Relaxed structures from a DFT study of interstitial Ru in MgF2 (P42/mnm)

They can include metastable forms and reference structures, such as a clean host or a free molecule. Learned potentials proposed many of the starting structures, and made any amorphous part.

A periodic cell (F52Mg26Ru, charge +2), relaxed in r2SCAN with forces of up to 0.29 eV/Å left:
79
Lattice="9.2388 0 -3.0447 0 4.6194 -9.1341 4.6194 9.2388 0" pbc="T T T"
Mg 6.945 7.024 -10.653
F 10.194 8.424 -10.652
F 8.309 10.063 -10.663
Mg 11.555 11.463 -10.663
F 10.232 12.953 -10.74
F 8.269 5.533 -10.576
F 10.668 6.033 -9.192
F 12.477 12.467 -9.172
Mg 5.033 4.538 -9.14
Ru 2.325 4.621 -9.137
Mg 9.245 4.658 -9.085
F 6.046 6.114 -9.132
F 1.135 6.286 -9.138
F 3.242 7.796 -9.137
F 7.891 7.852 -9.133
Mg 4.631 9.243 -9.136
Mg 9.278 9.239 -9.115
F 6.02 10.69 -9.134
F 10.619 10.692 -9.112
F 8.13 12.199 -9.133
F 0.983 3.786 -7.731
F 3.66 5.462 -7.735
F 8.31 5.544 -7.613
Mg 6.977 6.993 -7.597
F 10.218 8.333 -7.62
F 5.582 8.383 -7.625
F 3.704 10.095 -7.606
F 8.341 10.06 -7.584
F 12.964 10.136 -7.633
Mg 6.968 11.375 -7.556
Mg 11.609 11.527 -7.594
F 5.623 3.732 -7.538
Mg 2.319 7.1 -7.549
F 3.218 3.215 -6.149
F 7.871 3.212 -6.084
Mg 4.644 4.602 -6.053
Mg 9.207 4.658 -6.098
F 10.623 6.033 -6.117
F 5.966 6.07 -6.129
F 3.299 7.809 -6.059
F 7.877 7.835 -6.065
Mg 4.655 9.225 -6.084
Mg 9.295 9.21 -6.083
F 5.989 10.665 -6.065
F 10.632 10.655 -6.097
Mg 2.322 2.314 -4.568
Mg 6.895 2.34 -4.587
F 0.925 3.725 -4.57
F 10.161 3.807 -4.597
F 3.687 5.498 -4.589
F 8.283 5.534 -4.561
Mg 6.922 6.944 -4.587
Mg 11.524 6.874 -4.586
F 10.191 8.325 -4.568
F 8.337 10.143 -4.567
F 12.88 10.134 -4.644
F 5.539 3.731 -4.548
Mg 2.34 6.922 -4.55
F 5.576 8.369 -4.549
F 3.272 3.203 -3.073
F 7.883 3.174 -3.069
Mg 4.607 4.643 -3.054
Mg 9.224 4.628 -3.066
F 5.963 6.058 -3.077
Mg 9.255 9.21 -3.095
Mg 4.62 9.264 -3.084
Mg 8.851 0.089 -3.042
F 1.425 1.413 -2.988
F 6.024 1.401 -3.01
F 10.611 6.015 -3.049
F 3.297 7.797 -3.009
F 7.833 7.834 -2.991
F 12.455 7.753 -3.05
Mg 2.295 2.492 -1.582
Mg 6.945 6.767 -1.588
F 5.558 3.772 -1.532
F 3.68 5.483 -1.512
F 3.661 0.844 -1.406
F 5.604 8.406 -1.401

A periodic cell (F52Mg26Ru, charge +4, atomic moments summing to 2 μB), relaxed in r2SCAN with forces of up to 0.49 eV/Å left:
79
Lattice="9.2388 0 -3.0447 0 4.6194 -9.1341 4.6194 9.2388 0" pbc="T T T"
F 10.484 13.114 -10.792
F 10.232 8.525 -10.685
Mg 11.534 11.286 -10.69
Mg 6.959 7.217 -10.61
F 8.259 9.98 -10.614
F 8.007 5.39 -10.506
Mg 9.418 4.656 -9.197
F 10.623 6.164 -9.232
F 12.482 12.412 -9.186
Ru 2.312 4.642 -9.126
Mg 6.536 4.603 -9.077
F 1.302 6.283 -9.128
F 5.934 6.355 -9.131
F 3.3 7.792 -9.148
F 8.003 7.798 -9.088
Mg 9.315 9.223 -9.082
Mg 4.627 9.252 -9.127
F 5.953 10.713 -9.107
F 10.568 10.724 -9.113
F 7.947 12.225 -9.126
F 3.425 5.418 -7.79
F 8.08 5.391 -7.82
F 1.209 3.818 -7.722
F 5.677 3.762 -7.614
Mg 6.976 7.118 -7.554
F 10.319 8.417 -7.573
F 5.678 8.533 -7.579
F 3.634 9.951 -7.559
F 12.904 10.068 -7.588
Mg 2.362 7.257 -7.528
F 8.353 9.99 -7.546
Mg 6.969 11.256 -7.514
Mg 11.538 11.399 -7.543
F 3.274 3.147 -6.163
F 7.898 3.186 -6.166
Mg 9.154 4.682 -6.154
F 5.927 6.127 -6.179
F 10.503 6.126 -6.153
Mg 4.657 4.585 -6.114
F 3.391 7.765 -6.023
F 7.99 7.759 -6.012
Mg 4.677 9.228 -6.016
Mg 9.339 9.202 -6.011
F 5.912 10.738 -6.019
F 10.594 10.698 -5.999
Mg 2.317 2.323 -4.56
Mg 6.954 2.485 -4.622
F 0.969 3.822 -4.594
F 5.588 3.816 -4.578
F 10.139 3.895 -4.62
F 3.624 5.447 -4.643
F 8.173 5.468 -4.593
Mg 11.518 6.767 -4.611
Mg 6.88 6.94 -4.58
F 12.814 10.122 -4.551
Mg 2.374 6.945 -4.54
F 5.629 8.437 -4.476
F 8.285 10.061 -4.527
F 10.413 8.492 -4.345
F 3.341 3.145 -3.1
F 7.923 3.161 -3.053
Mg 4.576 4.657 -3.104
Mg 9.178 4.662 -3.084
F 5.862 6.119 -3.098
F 10.49 6.086 -3.078
Mg 11.956 9.282 -3.087
F 1.361 1.498 -2.958
F 6.009 1.473 -2.978
F 12.558 7.53 -3.033
Mg 9.074 9.229 -2.969
Mg 4.596 9.301 -3.006
F 7.87 7.721 -2.931
F 3.326 7.759 -2.941
Mg 2.283 2.628 -1.605
F 5.62 3.933 -1.561
Mg 6.889 6.626 -1.593
F 3.576 5.351 -1.541
F 3.426 0.826 -1.398
F 5.83 8.467 -1.329

A periodic cell (F52Mg26Ru), relaxed in r2SCAN with forces of up to 0.31 eV/Å left:
79
Lattice="9.2388 0 -3.0447 0 4.6194 -9.1341 4.6194 9.2388 0" pbc="T T T"
F 8.327 5.479 -10.702
Mg 6.99 6.964 -10.675
F 8.3 10.112 -10.674
F 10.202 8.374 -10.642
Mg 11.512 11.524 -10.64
F 10.172 13.008 -10.612
Mg 9.255 4.64 -9.155
F 10.674 6.01 -9.17
F 6.138 6.063 -9.158
F 1.111 6.335 -9.184
F 3.223 7.861 -9.178
F 12.481 12.463 -9.153
Ru 2.324 4.625 -9.132
F 7.879 7.846 -9.144
Mg 4.63 9.243 -9.136
Mg 9.252 9.249 -9.139
F 6.036 10.626 -9.094
F 10.638 10.659 -9.104
F 8.148 12.152 -9.088
Mg 4.835 4.693 -9
F 0.994 3.714 -7.633
F 8.356 5.552 -7.647
Mg 2.417 6.943 -7.604
Mg 11.526 6.928 -7.64
Mg 6.966 6.962 -7.585
F 5.557 8.348 -7.61
F 10.123 8.305 -7.629
F 8.342 10.071 -7.563
F 3.711 10.153 -7.62
F 12.977 10.179 -7.648
Mg 7.007 11.455 -7.571
Mg 11.588 11.546 -7.602
F 5.614 3.725 -7.528
F 4.142 5.884 -7.409
F 12.31 7.903 -6.154
F 3.261 3.229 -6.082
F 7.855 3.23 -6.083
Mg 9.215 4.655 -6.111
F 10.632 6.012 -6.119
F 3.189 7.917 -6.056
F 7.87 7.855 -6.063
Mg 4.63 9.242 -6.105
Mg 9.287 9.213 -6.071
F 6.029 10.644 -6.081
F 10.647 10.637 -6.098
Mg 4.687 4.657 -6.023
F 6.196 5.961 -6.025
F 12.888 10.141 -4.654
Mg 2.321 2.314 -4.569
Mg 6.914 2.32 -4.579
F 0.916 3.716 -4.586
F 10.159 3.794 -4.619
F 8.382 5.564 -4.551
Mg 11.534 6.904 -4.598
F 5.535 8.31 -4.601
F 8.347 10.151 -4.552
F 5.523 3.686 -4.535
F 3.728 5.555 -4.538
Mg 6.976 6.939 -4.541
F 10.144 8.315 -4.533
Mg 13.666 9.175 -3.179
F 1.381 1.399 -3.057
F 3.233 3.223 -3.059
F 7.863 3.21 -3.077
F 6.074 5.949 -3.081
Mg 4.577 9.21 -3.116
F 6.022 1.404 -3.028
Mg 4.633 4.624 -3.033
Mg 9.252 4.617 -3.042
F 10.625 6.02 -3.037
F 12.365 7.803 -3.024
F 7.826 7.858 -3.01
Mg 9.246 9.229 -3.026
F 5.126 7.987 -1.726
Mg 2.256 2.41 -1.568
F 3.651 0.917 -1.505
F 5.55 3.714 -1.517
F 3.706 5.519 -1.527
Mg 6.847 6.921 -1.532

A periodic cell (F52Mg26Ru, atomic moments summing to 1.9 μB), relaxed in r2SCAN with forces of up to 0.34 eV/Å left:
79
Lattice="9.2388 0 -3.0447 0 4.6194 -9.1341 4.6194 9.2388 0" pbc="T T T"
Mg 6.965 6.975 -10.673
F 8.318 10.092 -10.698
F 10.188 12.963 -10.677
F 8.315 5.523 -10.639
F 10.184 8.396 -10.618
Mg 11.537 11.512 -10.643
F 10.654 6.008 -9.161
F 1.101 6.39 -9.169
Ru 2.318 4.624 -9.136
Mg 9.225 4.619 -9.114
Mg 4.851 4.663 -9.121
F 6.126 6.067 -9.13
F 3.214 7.882 -9.138
F 7.861 7.867 -9.138
Mg 4.632 9.243 -9.135
Mg 9.233 9.268 -9.123
F 6.049 10.604 -9.134
F 10.639 10.644 -9.109
F 8.161 12.096 -9.102
F 12.395 12.49 -9.117
F 5.585 3.737 -7.564
F 8.35 5.557 -7.611
Mg 11.543 6.93 -7.629
Mg 2.331 7 -7.593
Mg 6.972 6.97 -7.588
F 5.542 8.333 -7.61
F 10.145 8.322 -7.619
F 8.31 10.081 -7.56
F 3.727 10.153 -7.604
F 12.971 10.17 -7.625
Mg 6.923 11.475 -7.575
Mg 11.565 11.546 -7.599
F 3.905 5.713 -7.503
F 5.355 12.759 -7.502
F 3.221 3.238 -6.104
F 7.854 3.227 -6.085
Mg 4.655 4.636 -6.058
Mg 9.234 4.638 -6.102
F 6.094 6.012 -6.065
F 10.639 6.016 -6.121
F 3.207 7.888 -6.064
F 7.862 7.851 -6.061
Mg 4.634 9.232 -6.086
Mg 9.269 9.228 -6.08
F 10.648 10.64 -6.096
F 6.053 10.587 -6.047
Mg 2.322 2.314 -4.568
Mg 6.938 2.321 -4.583
F 0.896 3.694 -4.568
F 5.532 3.696 -4.556
F 10.192 3.786 -4.621
F 8.358 5.545 -4.563
F 3.731 5.556 -4.564
Mg 6.959 6.937 -4.553
Mg 11.53 6.897 -4.594
F 5.532 8.311 -4.573
F 10.151 8.309 -4.57
F 12.919 10.131 -4.617
F 8.367 10.173 -4.57
F 6.107 1.376 -3.064
F 7.863 3.224 -3.073
F 3.209 3.28 -3.09
Mg 4.629 4.635 -3.051
Mg 9.269 4.6 -3.059
F 6.056 5.978 -3.073
F 12.377 7.8 -3.052
F 3.169 7.855 -3.072
Mg 4.609 9.23 -3.079
Mg 9.276 9.248 -3.066
Mg 13.653 9.204 -3.06
F 1.422 1.39 -3.033
F 10.641 6.001 -3.044
F 7.847 7.859 -3.021
F 3.907 1.107 -1.635
Mg 2.34 2.392 -1.562
F 5.357 8.153 -1.634
F 5.535 3.714 -1.533
F 3.721 5.533 -1.526
Mg 6.931 6.867 -1.544

A periodic cell (F52Mg26Ru, charge -2), relaxed in r2SCAN with forces of up to 0.40 eV/Å left:
79
Lattice="9.2388 0 -3.0447 0 4.6194 -9.1341 4.6194 9.2388 0" pbc="T T T"
F 8.311 5.485 -10.661
Mg 6.943 6.912 -10.688
F 8.319 10.148 -10.718
F 10.167 8.382 -10.576
Mg 11.526 11.548 -10.621
F 10.152 12.966 -10.649
F 7.673 3.303 -9.053
Mg 9.206 4.604 -9.142
Mg 4.711 4.791 -9.14
F 6.195 6.009 -9.106
F 10.629 6.005 -9.1
F 1.069 6.363 -9.065
F 3.189 7.923 -9.127
F 7.824 7.868 -9.141
Mg 4.625 9.238 -9.133
Mg 9.162 9.307 -9.134
F 6.056 10.559 -9.125
F 10.626 10.631 -9.099
F 8.16 12.113 -9.065
Ru 2.309 4.62 -9.038
F 5.527 3.756 -7.561
F 8.391 5.568 -7.585
Mg 2.369 6.902 -7.603
Mg 6.955 6.938 -7.569
Mg 11.492 6.95 -7.637
F 5.542 8.332 -7.594
F 10.051 8.317 -7.625
F 3.701 10.152 -7.596
F 12.965 10.203 -7.628
Mg 6.856 11.597 -7.587
Mg 11.503 11.566 -7.591
F 8.281 10.123 -7.539
F 4.148 5.982 -7.367
F 5.084 12.51 -7.394
F 12.247 7.958 -6.178
F 7.833 3.241 -6.092
Mg 9.272 4.598 -6.086
Mg 4.633 4.656 -6.062
F 10.662 5.989 -6.106
F 7.83 7.859 -6.053
Mg 4.617 9.24 -6.086
Mg 9.231 9.242 -6.077
F 10.645 10.63 -6.091
F 3.22 3.242 -6.025
F 6.205 5.923 -6.005
F 3.138 7.943 -6.04
F 6.086 10.548 -6.026
Mg 2.32 2.311 -4.551
Mg 6.98 2.313 -4.589
F 0.873 3.672 -4.576
F 10.184 3.69 -4.609
F 8.422 5.533 -4.554
Mg 11.548 6.921 -4.599
F 5.491 8.258 -4.591
F 10.101 8.28 -4.582
F 12.969 10.14 -4.634
F 8.387 10.186 -4.554
F 5.517 3.667 -4.548
F 3.743 5.596 -4.535
Mg 6.981 6.9 -4.527
F 6.219 1.294 -3.146
F 1.415 1.358 -3.1
F 7.845 3.237 -3.059
F 3.158 3.299 -3.073
F 6.102 5.932 -3.068
F 7.845 7.87 -3.08
Mg 13.754 9.086 -3.094
Mg 4.601 9.207 -3.079
Mg 4.628 4.619 -3.034
Mg 9.303 4.568 -3.035
F 10.662 5.986 -3.04
F 12.289 7.848 -3.047
Mg 9.284 9.252 -3.039
F 5.024 7.864 -1.771
F 4.243 1.377 -1.75
Mg 2.403 2.161 -1.492
F 5.553 3.711 -1.527
F 3.703 5.522 -1.527
Mg 6.855 7.058 -1.49

A periodic cell (F52Mg26Ru, charge -2, atomic moments summing to 1.9 μB), relaxed in r2SCAN with forces of up to 0.13 eV/Å left:
79
Lattice="9.2388 0 -3.0447 0 4.6194 -9.1341 4.6194 9.2388 0" pbc="T T T"
F 8.249 9.963 -10.881
Mg 6.924 6.972 -10.662
F 10.219 12.96 -10.675
F 8.264 5.524 -10.621
Mg 11.56 11.512 -10.637
F 10.228 8.503 -10.423
Ru 2.316 4.619 -9.129
Mg 4.803 4.617 -9.104
Mg 9.218 4.621 -9.13
F 6.12 6.04 -9.108
F 10.604 6.033 -9.1
F 3.177 7.944 -9.116
F 7.821 7.904 -9.13
Mg 4.621 9.24 -9.127
Mg 9.111 9.496 -9.118
F 6.064 10.537 -9.137
F 10.762 10.621 -9.074
F 8.45 11.573 -9.128
F 12.37 12.519 -9.074
F 8.329 5.556 -7.618
Mg 2.246 6.95 -7.632
Mg 6.957 6.971 -7.58
Mg 11.507 6.997 -7.649
F 5.537 8.324 -7.59
F 10.11 8.391 -7.617
F 3.752 10.171 -7.6
F 12.983 10.162 -7.598
Mg 11.575 11.546 -7.575
Mg 6.949 11.565 -7.63
F 5.594 3.739 -7.522
F 5.229 12.673 -7.452
F 3.979 5.82 -7.432
F 8.165 9.985 -7.4
F 7.866 3.218 -6.07
Mg 4.616 4.661 -6.053
Mg 9.232 4.67 -6.119
F 10.592 6.098 -6.145
F 3.211 7.896 -6.058
F 12.37 7.875 -6.127
Mg 4.634 9.237 -6.081
F 10.616 10.64 -6.094
F 3.236 3.228 -6.044
F 6.117 5.98 -6.036
F 7.887 7.765 -6.02
Mg 9.248 9.191 -6.047
F 6.026 10.612 -6.031
F 10.321 3.882 -4.766
Mg 2.311 2.309 -4.56
Mg 6.906 2.311 -4.59
F 0.89 3.715 -4.571
F 5.499 3.696 -4.566
Mg 11.522 6.888 -4.584
F 5.547 8.286 -4.584
F 12.884 10.116 -4.643
F 8.374 5.47 -4.546
F 3.696 5.573 -4.536
Mg 6.976 6.863 -4.515
F 10.151 8.304 -4.547
F 8.351 10.142 -4.547
F 6.109 1.343 -3.088
F 1.389 1.392 -3.072
F 10.03 2.274 -3.055
F 3.217 3.246 -3.088
F 7.722 3.235 -3.094
F 6.029 5.965 -3.063
F 7.88 7.824 -3.061
F 12.361 7.823 -3.06
Mg 4.627 9.198 -3.067
Mg 13.678 9.249 -3.057
Mg 9.373 4.362 -3.05
Mg 4.608 4.622 -3.04
F 10.66 5.959 -3.031
Mg 9.265 9.239 -3.033
F 4.006 1.184 -1.67
F 5.28 8.048 -1.689
Mg 2.295 2.299 -1.49
F 5.492 3.691 -1.519
F 3.705 5.536 -1.531
Mg 7 6.901 -1.489

A periodic cell (F52Mg26Ru, charge -1, atomic moments summing to 1 μB), relaxed in r2SCAN with forces of up to 0.41 eV/Å left:
79
Lattice="9.2388 0 -3.0447 0 4.6194 -9.1341 4.6194 9.2388 0" pbc="T T T"
Mg 6.944 6.948 -10.676
F 8.319 10.104 -10.711
F 10.174 12.959 -10.675
F 8.311 5.521 -10.625
F 10.163 8.372 -10.589
Mg 11.541 11.533 -10.623
Mg 4.801 4.729 -9.151
F 7.667 3.304 -9.052
Ru 2.308 4.623 -9.135
Mg 9.193 4.607 -9.106
F 6.172 6.043 -9.1
F 10.626 6.006 -9.108
F 1.094 6.356 -9.13
F 3.192 7.905 -9.117
F 7.836 7.876 -9.13
Mg 4.622 9.239 -9.127
Mg 9.192 9.288 -9.119
F 6.052 10.573 -9.137
F 10.628 10.629 -9.106
F 8.15 12.125 -9.132
F 5.524 3.734 -7.561
F 8.366 5.566 -7.575
Mg 2.319 6.947 -7.587
Mg 11.518 6.94 -7.621
Mg 6.966 6.962 -7.572
F 5.525 8.318 -7.596
F 10.101 8.33 -7.608
F 3.705 10.144 -7.592
F 8.287 10.136 -7.556
F 12.955 10.181 -7.617
Mg 11.512 11.55 -7.586
Mg 6.838 11.589 -7.589
F 3.969 5.794 -7.446
F 5.074 12.552 -7.405
F 3.201 3.248 -6.056
F 7.838 3.226 -6.083
Mg 4.638 4.636 -6.051
Mg 9.251 4.606 -6.085
F 10.644 5.996 -6.111
F 7.838 7.864 -6.055
F 12.359 7.878 -6.124
Mg 4.621 9.233 -6.079
Mg 9.229 9.254 -6.08
F 10.644 10.632 -6.081
F 6.124 5.98 -6.039
F 3.171 7.903 -6.049
F 6.071 10.557 -6.035
Mg 2.311 2.31 -4.56
Mg 6.969 2.309 -4.578
F 0.869 3.674 -4.564
F 10.196 3.728 -4.61
F 8.382 5.53 -4.556
Mg 11.515 6.897 -4.592
F 5.508 8.285 -4.574
F 10.116 8.294 -4.59
F 12.956 10.122 -4.602
F 8.372 10.185 -4.555
F 5.526 3.677 -4.547
F 3.736 5.574 -4.546
Mg 6.964 6.92 -4.543
F 6.194 1.319 -3.111
F 1.421 1.373 -3.062
F 7.856 3.23 -3.06
F 3.172 3.303 -3.086
F 6.072 5.955 -3.071
F 12.313 7.816 -3.066
F 7.857 7.853 -3.055
Mg 4.605 9.223 -3.068
Mg 9.289 9.253 -3.058
Mg 4.622 4.626 -3.041
Mg 9.291 4.571 -3.046
F 10.647 5.984 -3.033
Mg 13.686 9.129 -3.013
F 4.159 1.304 -1.716
F 5.281 8.066 -1.676
Mg 2.402 2.276 -1.532
F 5.537 3.715 -1.528
F 3.717 5.54 -1.523
Mg 6.925 6.909 -1.532

A periodic cell (F52Mg26Ru, charge +1, atomic moments summing to 1 μB), relaxed in r2SCAN with forces of up to 0.40 eV/Å left:
79
Lattice="9.2388 0 -3.0447 0 4.6194 -9.1341 4.6194 9.2388 0" pbc="T T T"
Mg 6.943 7.006 -10.661
F 8.315 10.068 -10.691
Mg 11.559 11.481 -10.654
F 10.229 12.941 -10.736
F 8.272 5.546 -10.579
F 10.188 8.42 -10.626
Mg 4.94 4.595 -9.186
F 10.65 6.024 -9.167
F 6.03 10.656 -9.15
F 8.149 12.156 -9.158
Ru 2.32 4.624 -9.135
Mg 9.224 4.625 -9.089
F 6.076 6.098 -9.119
F 1.115 6.329 -9.113
F 3.234 7.829 -9.122
F 7.872 7.867 -9.132
Mg 4.632 9.243 -9.135
Mg 9.245 9.262 -9.115
F 10.625 10.664 -9.112
F 12.414 12.477 -9.129
F 3.687 5.518 -7.677
F 5.59 3.747 -7.577
F 8.328 5.546 -7.596
Mg 6.975 6.981 -7.596
Mg 2.298 7.06 -7.564
F 10.184 8.339 -7.616
F 5.564 8.362 -7.617
F 3.72 10.119 -7.599
F 8.307 10.094 -7.579
F 12.961 10.142 -7.616
Mg 6.903 11.452 -7.567
Mg 11.578 11.537 -7.597
F 5.382 12.847 -7.557
F 3.209 3.229 -6.131
F 7.867 3.211 -6.085
Mg 4.635 4.614 -6.076
Mg 9.234 4.633 -6.094
F 10.635 6.026 -6.116
F 5.994 6.057 -6.112
F 3.266 7.828 -6.067
F 7.867 7.841 -6.066
Mg 4.647 9.223 -6.076
Mg 9.268 9.234 -6.089
F 10.636 10.655 -6.096
F 6.024 10.615 -6.046
Mg 2.322 2.314 -4.568
Mg 6.924 2.33 -4.583
F 0.91 3.704 -4.562
F 5.542 3.726 -4.565
F 10.195 3.773 -4.603
F 3.706 5.526 -4.591
F 8.317 5.528 -4.566
Mg 2.324 6.93 -4.561
Mg 6.938 6.937 -4.576
Mg 11.527 6.886 -4.586
F 10.173 8.321 -4.586
F 12.913 10.121 -4.603
F 8.353 10.162 -4.576
F 5.557 8.341 -4.545
F 6.087 1.391 -3.051
F 7.877 3.202 -3.068
F 3.239 3.252 -3.091
Mg 4.616 4.644 -3.061
Mg 9.257 4.605 -3.067
F 5.996 6.04 -3.07
F 12.425 7.769 -3.063
Mg 9.277 9.242 -3.093
Mg 4.628 9.253 -3.06
Mg 8.943 0.033 -2.995
F 1.434 1.399 -3.006
F 10.631 6.001 -3.049
F 3.269 7.81 -3.026
F 7.853 7.842 -3.016
F 3.881 1.02 -1.579
Mg 2.36 2.414 -1.571
Mg 6.965 6.807 -1.575
F 5.542 3.747 -1.538
F 3.7 5.506 -1.519
F 5.576 8.348 -1.46

A periodic cell (F52Mg26Ru, charge +3, atomic moments summing to 1 μB), relaxed in r2SCAN:
79
Lattice="9.2388 0 -3.0447 0 4.6194 -9.1341 4.6194 9.2388 0" pbc="T T T"
F 10.491 13.109 -10.792
F 10.248 8.531 -10.663
Mg 11.536 11.285 -10.693
Mg 6.956 7.218 -10.607
F 8.243 9.973 -10.637
F 8 5.394 -10.506
Mg 9.431 4.644 -9.223
F 10.577 6.19 -9.188
F 12.477 12.41 -9.181
Ru 2.317 4.633 -9.127
Mg 6.519 4.592 -9.069
F 1.297 6.331 -9.11
F 5.944 6.351 -9.128
F 3.299 7.823 -9.147
F 7.995 7.808 -9.084
Mg 9.296 9.245 -9.085
Mg 4.627 9.252 -9.127
F 5.955 10.681 -9.107
F 10.578 10.724 -9.108
F 7.957 12.174 -9.144
F 8.083 5.386 -7.823
F 1.182 3.795 -7.68
F 3.437 5.46 -7.677
F 5.69 3.748 -7.598
Mg 2.353 7.187 -7.553
F 10.299 8.44 -7.561
F 5.657 8.5 -7.575
F 3.663 9.987 -7.551
F 12.931 10.058 -7.558
Mg 6.976 7.111 -7.55
F 8.328 9.997 -7.536
Mg 6.969 11.322 -7.542
Mg 11.557 11.385 -7.537
F 7.905 3.182 -6.164
Mg 4.6 4.626 -6.16
Mg 9.173 4.667 -6.16
F 5.945 6.118 -6.17
F 10.498 6.131 -6.156
F 3.281 3.138 -6.133
F 3.351 7.798 -6.035
F 7.994 7.754 -6.009
Mg 4.681 9.223 -6.011
Mg 9.318 9.218 -6.005
F 5.939 10.718 -6.029
F 10.588 10.701 -6.001
Mg 2.317 2.323 -4.56
Mg 6.935 2.499 -4.628
F 0.963 3.816 -4.604
F 5.56 3.826 -4.608
F 10.163 3.888 -4.629
F 8.192 5.445 -4.605
F 3.62 5.48 -4.634
Mg 11.517 6.774 -4.616
Mg 6.896 6.915 -4.571
F 12.801 10.137 -4.566
Mg 2.358 6.97 -4.55
F 5.633 8.405 -4.486
F 8.29 10.069 -4.516
F 10.409 8.499 -4.342
F 3.314 3.167 -3.091
F 7.914 3.16 -3.058
Mg 9.195 4.64 -3.081
Mg 4.573 4.662 -3.109
F 5.902 6.088 -3.085
F 10.498 6.076 -3.082
Mg 11.973 9.292 -3.095
F 1.353 1.508 -2.986
F 6.015 1.474 -2.984
F 12.549 7.534 -3.037
F 7.916 7.694 -2.977
F 3.309 7.767 -2.95
Mg 4.653 9.259 -2.96
Mg 9.061 9.241 -2.942
Mg 2.285 2.564 -1.578
F 5.59 3.897 -1.569
Mg 6.901 6.698 -1.567
F 3.597 5.385 -1.545
F 3.452 0.853 -1.44
F 5.817 8.426 -1.443

A periodic cell (F52Mg26Ru, charge +5, atomic moments summing to 1 μB), relaxed in r2SCAN with forces of up to 0.33 eV/Å left:
79
Lattice="9.2388 0 -3.0447 0 4.6194 -9.1341 4.6194 9.2388 0" pbc="T T T"
F 10.474 13.117 -10.795
F 10.217 8.499 -10.712
Mg 11.535 11.285 -10.684
Mg 6.958 7.219 -10.616
F 8.275 10.006 -10.588
F 8.018 5.387 -10.504
F 10.647 6.154 -9.261
F 3.293 7.738 -9.153
F 12.484 12.416 -9.19
Ru 2.311 4.635 -9.124
Mg 6.536 4.613 -9.082
Mg 9.391 4.684 -9.138
F 1.293 6.184 -9.135
F 5.913 6.369 -9.139
F 8.003 7.796 -9.094
Mg 9.335 9.2 -9.088
Mg 4.628 9.252 -9.127
F 10.567 10.719 -9.116
F 5.961 10.766 -9.102
F 7.958 12.323 -9.118
F 1.222 3.86 -7.766
F 3.405 5.426 -7.789
F 8.06 5.405 -7.807
F 5.647 3.768 -7.634
Mg 6.971 7.135 -7.561
F 10.344 8.394 -7.591
F 5.711 8.597 -7.577
F 3.591 9.89 -7.565
F 8.393 9.983 -7.558
F 12.887 10.08 -7.589
Mg 2.406 7.329 -7.473
Mg 6.962 11.15 -7.472
Mg 11.524 11.41 -7.543
F 3.242 3.148 -6.209
F 7.885 3.198 -6.171
F 5.907 6.145 -6.196
Mg 4.68 4.566 -6.096
Mg 9.12 4.706 -6.14
F 10.498 6.124 -6.143
F 3.442 7.741 -5.974
F 7.995 7.761 -6.023
Mg 4.669 9.241 -5.999
Mg 9.372 9.179 -6.026
F 10.607 10.688 -5.995
F 5.855 10.783 -6
F 3.605 5.404 -4.65
Mg 2.317 2.322 -4.559
Mg 6.968 2.476 -4.622
F 0.975 3.835 -4.565
F 5.604 3.806 -4.576
F 10.098 3.902 -4.607
F 8.148 5.491 -4.575
Mg 11.522 6.75 -4.604
Mg 6.864 6.964 -4.604
F 8.279 10.048 -4.556
Mg 2.39 6.921 -4.517
F 5.648 8.481 -4.47
F 12.844 10.117 -4.532
F 10.433 8.479 -4.36
F 3.398 3.101 -3.118
F 7.925 3.166 -3.05
Mg 4.584 4.643 -3.12
Mg 9.157 4.686 -3.078
F 5.811 6.144 -3.148
F 10.49 6.089 -3.072
Mg 11.956 9.272 -3.083
F 6.008 1.469 -2.976
F 12.58 7.516 -3.027
Mg 9.102 9.199 -3.028
Mg 4.573 9.319 -3.024
F 1.392 1.496 -2.91
F 3.348 7.74 -2.925
F 7.844 7.731 -2.902
Mg 2.289 2.735 -1.648
F 5.664 3.995 -1.555
Mg 6.846 6.554 -1.649
F 3.544 5.289 -1.542
F 3.412 0.784 -1.352
F 5.848 8.458 -1.33
